PBE run on stishovite (silica), F at the O position (F_O), 12.5% F doping finished: calculated max. energy gap near EF = 3.169 eV, calculated occupied-unoccupied gap = 0.000 eV [expt.: undoped SiO2 (P42/mnm): optical gap 8.75 eV (single crystal, 290 K, optical absorption threshold)]